DFT results

Within LDA (VWN), TiNbWAl (I4/mmm) is found to have a N(E) within ~0.4 eV of EF of 0.623 states/eV per atom.

Ta4Pt (C2/m) was studied in DFT (PBEsol), where its speed of sound (shear waves, polycrystal) equals 2.078 km/s and its Debye temperature from elastic constants equals 270.6 K.

CaSr4S5 (I4/mmm) was studied in r2SCANh, where its V/N equals 26.7 Å3/atom.

Within DFT (r2SCAN), CsZn2BO3Cl2 (R32) (-1% biaxial strain in the (0001) plane) is found to have a theoretical minimum direct band gap of 4.787 eV.

Within DFT (PBEsol), Ba2H3I (P-3m1) is found to have a V/N of 22.4 Å3/atom.

Sn3Si5 (R3m) (at 4 GPa) was studied in hybrid DFT (HSE06), where its theoretical minimum direct band gap equals 0.691 eV.

Within hybrid DFT (HSE06), GaB2P2Sb (P3m1) is found to have an E_form of -0.02 eV atom⁻¹.

Cs2PuBr3Cl3 (P1) was studied in DFT (PBEsol), where its E_form equals -1.89 eV atom⁻¹.

SnCsCl2Br (Cm) was studied in DFT (PBEsol), where its bulk modulus equals 14 GPa.

ZrTeS4 (C2/m) was studied in HSE06+D3, where its theoretical energy gap equals 1.54 eV.

Within hybrid DFT (HSE06), Sn2Hg3Cs2S8 (P-1) is found to have a lattice parameter along the a axis of 6.834 angstrom, a length of lattice vector b of 8.205 angstrom, a c-axis lattice parameter of 9.706 angstrom, a theoretical density of 4.700 g/cc and an average distance from each atom to its closest neighbor of 2.551 angstrom. In the lab, Sn2Hg3Cs2S8 (P-1) shows a = 6.803 Å (on the paper's own axes) and a density of 5.207 g/cm³ (triclinic, X-ray).

In2CCl2 (P-3m1) was studied in DFT (r2SCAN) (remark: without LO-TO splitting), where its top zone-centre optical mode equals 475 cm-1.

PtMg2O4 (Cmmm) was studied in PBE0-1/3, where its theoretical energy gap equals 5.44 eV.

CaAlGaPo4 (I222) was studied in DFT (r2SCAN), where its V/N equals 34.5 Å3/atom.

Within hybrid DFT (HSE06), Co3FeCa2Si2P2 (C2) ((001) biaxial strain, ε = -2.4%) is found to have a V/N of 13.5 Å3/atom.

Be2Na2AsP (C2/m) was studied in hybrid DFT (HSE06), where its bulk modulus equals 51 GPa.

Ni8Re (I4/mmm) was studied in MACE-MPA-0 (machine-learned potential), where its E_form equals -0.01 eV atom⁻¹.

B11 AuTi (P4/nmm) (+0.8% strain applied along the [001] axis) was studied in rMS-RPBEl, where its N(E) within ~0.2 eV of EF equals 0.518 states/eV per atom, its mean magnitude of the group velocity on the Fermi surface equals 4.334 10⁵ m/s, its E_strain equals 0.306 meV atom⁻¹ and its uniaxial stress (tension positive) equals 0.874 GPa.

Within HISS, FeAsO4 (I41md) (remark: doubtful: the run may have ended in a false, metastable or unconverged electronic or spin state) is found to have a theoretical energy gap of 4.53 eV.

AlNb (P-6m2) was studied in DFT (r2SCAN), where its theoretical density equals 5.796 g/cc, its average distance from each atom to its closest neighbor equals 2.869 angstrom, its lattice parameter along the a axis equals 2.924 angstrom, its c-axis lattice parameter equals 4.639 angstrom and its mean distance between the niobium site and the 12 closest atoms equals 2.896 angstrom.

InNi2Zr (Fm-3m) (constrained to the TiNi2In lattice) was studied in LAK, where its total magnetic moment per atom equals 0.12 μB per atom.

HfV3P2 (I4mm) (+1.5% biaxial strain in the (110) plane, other dimensions held) was studied in DFT (r2SCAN), where its average distance from each atom to its closest neighbor equals 2.523 angstrom, its smallest first-neighbour distance of hafnium equals 2.548 angstrom and its first-shell Hf bond distance (max.) equals 2.630 angstrom.

ZrRb2I6 (Fm-3m) was studied in DFT (PBEsol), where its average high-frequency dielectric constant equals 4.845, its long-wavelength refractive index n∞ averaged over polarisation directions equals 2.201 and its optical birefringence (extraordinary minus ordinary) equals 0.000.

Sn7STe6 (R-3m) was studied in DFT (r2SCAN), where its lattice parameter along the a axis equals 4.451 angstrom, its c-axis lattice parameter equals 76.03 angstrom, its theoretical density equals 6.218 g/cc and its average distance from each atom to its closest neighbor equals 3.129 angstrom.

Mg3N2 (P63/mmc) was studied in SCAN, where its V/N equals 12.4 Å3/atom.

Within hybrid DFT (HSE06), InScY2N4 (Pmm2) is found to have a theoretical energy gap of 1.87 eV.

Within DFT (PBEsol), AuAgBa2As2 (P-6m2) is found to have a N(E) within ~0.2 eV of EF of 0.059 states/eV per atom, a GH of 33.66 GPa, a VRH-averaged elastic modulus E of 84.19 GPa, a single-crystal elastic constant C11 of 124.5 GPa, a single-crystal elastic constant C12 of 44.22 GPa and a single-crystal elastic constant C13 of 30.02 GPa.

ZnHg2Cd2Te5 (R3m) was studied in GW (G₀W₀@r2SCAN), where its theoretical energy gap equals 0.69 eV.

LaIBr2 (Cmc21) was studied in optB86b-vdW, where its V/N equals 34.0 Å3/atom.

Within hybrid DFT (HSE06), AlGa3InAs2Sb3 (Cm) (at 6 GPa) is found to have a theoretical energy gap of 1.15 eV.

Within r2SCAN+D4, Ba2H3Br (P-3m1) is found to have a static εr of 10.2.

Within r2SCAN+SOC, TiV2Si2C5 (P3m1) (on the lattice of TiNb2Si2C5) is found to have a N(E) within ~0.2 eV of EF of 0.486 states/eV per atom.